Computed values

crystal & space group & system & experimental value & method & remark & result \\
\hline
ferrite (iron) & - & - & ordered moment = 2.2 μB (bcc, for Fe, 0 K, neutron diffraction), plasma energy = 4.09 eV (Drude fit by eye to infrared optical constants) & DFT-PBEsol & - & density of states within about 0.2 eV of the Fermi level 0.970 states/eV per atom; mean Fermi velocity 3.940 10⁵ m/s; spin polarisation near the Fermi level 46.50 %; largest spin moment on one atom 2.252 μB; Drude plasma energy (mean over directions) 6.612 eV; resistivity times mean free path, ρλ (mean over directions) 5.500 10⁻¹⁶ Ω m² \\
h-TiAl$_2$ & - & uniaxial [100] strain of +2.4% & - & WC & - & density of states within about 0.2 eV of the Fermi level 0.475 states/eV per atom \\
InSe & F-43m & - & - & r²SCAN+D4 & - & density of states within about 0.2 eV of the Fermi level 0.585 states/eV per atom; mean Fermi velocity 4.869 10⁵ m/s; energy relative to the R3m structure 342.6 meV/atom \\
ordered Ge$_{0.25}$Si$_{0.75}$C & Pmm2 & (001) biaxial strain, ε = -1% & - & r²SCAN+rVV10 & - & density of states within about 0.2 eV of the Fermi level 0.176 states/eV per atom; energy relative to the unstrained cell 2.768 meV/atom; mean in-plane stress, positive in tension -3.676 GPa \\
niccolite (nickel arsenide) & - & under 10 GPa & - & AM05 & - & density of states within about 0.2 eV of the Fermi level 0.488 states/eV per atom; mean Fermi velocity 5.883 10⁵ m/s \\
CuAlNI & R3m & - & - & DFT-PBEsol & - & density of states within about 0.2 eV of the Fermi level 0.360 states/eV per atom; mean Fermi velocity 4.095 10⁵ m/s \\
diniobium carbide & P$\bar{3}$m1 & (0001) biaxial strain, ε = +2.4% & - & DFT-PBE & - & density of states within about 0.2 eV of the Fermi level 0.518 states/eV per atom; energy relative to the unstrained cell 22.58 meV/atom; mean in-plane stress, positive in tension 10.32 GPa \\
PbSnHfNbO6 & F-43m & - & - & WC & - & density of states within about 0.2 eV of the Fermi level 0.412 states/eV per atom \\
ZrVW & Imma & (010) biaxial strain, ε = +2.4% & - & DFT-PBEsol & - & density of states within about 0.2 eV of the Fermi level 1.275 states/eV per atom \\
ZrReS$_2$Te$_2$ & P$\bar{6}$m2 & - & - & DFT (LDA) & - & density of states within about 0.2 eV of the Fermi level 0.851 states/eV per atom; largest spin moment on one atom 0.000 μB \\
NiFe$_9$ & P$\bar{6}$m2 & - & Fe0.9Ni0.1 (alloy, Im-3m): ordered moment = 2.41 μB (polycrystal, for Fe, 298 K, disordered, neutron scattering) & DFT-PBEsol & - & density of states within about 0.2 eV of the Fermi level 1.275 states/eV per atom; spin polarisation near the Fermi level -1.16 %; largest spin moment on one atom 0.964 μB \\
Ge$_2$SbGaTe$_5$ & P3m1 & (0001) biaxial strain, ε = -1.5% & - & WC & - & density of states within about 0.2 eV of the Fermi level 0.320 states/eV per atom \\
ordered Hf$_{0.5}$Ti$_{0.5}$GeSi & C2 & uniaxial [001] strain of -1.6% & - & DFT-PBE & - & density of states within about 0.2 eV of the Fermi level 0.346 states/eV per atom; energy relative to the unstrained cell 3.710 meV/atom; uniaxial stress, positive in tension -4.445 GPa \\
MoP & P63/mmc & - & - & PBEsol+SOC & - & density of states within about 0.2 eV of the Fermi level 0.414 states/eV per atom; mean Fermi velocity 6.118 10⁵ m/s \\
SnGeCO & P3m1 & - & - & r²SCAN+rVV10 & doubtful & density of states within about 0.2 eV of the Fermi level 0.054 states/eV per atom \\
RuCoNiGe6 & P3m1 & +5.4% shear strain between [1-100] and [0001] & - & DFT-PBEsol & - & density of states within about 0.2 eV of the Fermi level 0.452 states/eV per atom; energy relative to the unstrained cell 5.512 meV/atom; shear stress 2.068 GPa \\